First-principles data

Nb₂W₃Mo₄ [P3̄m1] by SevenNet-0 (machine-learned potential) -> volume 16.5 Å³/atom
MoVB₄ [P6/mmm] by rVV10 -> volume 8.4 Å³/atom
InGa2AlSb4 [I-4], +3% uniaxial strain along [110] by DFT-HSE06 -> volume 30.9 Å³/atom
InGa₂N₂Sb [Imm2] by DFT-HSE06 -> volume 19.3 Å³/atom
SrCO₃ [R3m], +1.5% uniaxial strain along [0001] by DFT-r2SCAN -> volume 13.0 Å³/atom; vs experiment: unstrained SrCO3 (Pnma): volume 12.76 Å³/atom (diffraction)
A15 V₃Pd [Pm3̄n] by DFT (LDA) -> volume 13.1 Å³/atom; vs experiment: volume 13.96 Å³/atom (diffraction)
NbTi₂Mo [Fm3̄m] by rev-vdW-DF2 -> volume 16.3 Å³/atom
NiSi [Pmmn] by OFR2 -> volume 11.3 Å³/atom; vs experiment: NiSi (Pnma): volume 12.10 Å³/atom (diffraction)
Co₂FeAl [Fm3̄m], -3% biaxial strain in the (001) plane by DFT (LDA) -> volume 10.6 Å³/atom
WAl₅ [R32] by OFR2 -> volume 15.0 Å³/atom
CsAuCaTe₂ [Cmme] by DFT-r2SCAN -> volume 40.3 Å³/atom
SrBi₂O₄ [C2/m], +1.5% biaxial strain in the (100) plane by rVV10 -> volume 18.9 Å³/atom
AuCrS2 [R-3m] by r2SCAN50 -> volume 19.4 Å³/atom; vs experiment: AuCrS2 (R3m): volume 18.78 Å³/atom (diffraction)
Zn₅Se₃STe [Cm], +2% biaxial strain in the (001) plane by DFT (LDA) -> volume 22.5 Å³/atom
NiPtH6 [R-3] by mBEEF -> volume 7.9 Å³/atom
Hf₂Si [I4/mcm], -1.2% biaxial strain in the (001) plane by BEEF-vdW -> volume 18.3 Å³/atom
K2Se2P2TeS [P1] by DFT-PBEsol -> volume 32.2 Å³/atom
NaAu₃ZrTe₄ [P4̄3m] by MS1 -> volume 30.3 Å³/atom
TaAu [P4/nmm] by MS2 -> volume 17.1 Å³/atom
KIrSe2 [R3m] by DFT-PBEsol -> volume 22.7 Å³/atom
ScInZnSe₃ [Cmcm], +2% biaxial strain in the (010) plane by r2SCAN+rVV10 -> volume 24.7 Å³/atom
Nb₅Ru [P4/mmm], +0.8% uniaxial strain along [100] by DFT-HSE06 -> volume 17.0 Å³/atom
Rh₃P₃I₅Cl [P31m] by DFT (LDA) -> volume 23.7 Å³/atom
Ta₂NbRu [P4/mmm], -2.25% biaxial strain in the (100) plane by HSEsol+SOC -> volume 15.8 Å³/atom
Zr₃S₅Se [Cm] by r2SCAN+D3(BJ) -> volume 23.2 Å³/atom
PbNbP₂O₈ [C2/m] by HISS -> volume 13.8 Å³/atom
Zr2Se3Te [P3m1] by r2SCAN+D3(BJ) -> volume 26.8 Å³/atom
PNO₂F₆ [Cmmm] by PBEsol+D3 (remark: doubtful: it relaxed to a cell whose proportions differ from the given one's by over 8%) -> volume 11.0 Å³/atom
LiSrCuF₆ [P312] by DFT-PBEsol -> volume 13.1 Å³/atom
ZrVCr₄ [F4̄3m] by DFT (LDA) -> volume 13.0 Å³/atom
CrMo₂Fe₆Si₃ [Immm] by DFT-HSE06 -> volume 11.4 Å³/atom
SrAl₂TiO₆ [R3̄] by rigid-ion Morse (force field) -> volume 12.7 Å³/atom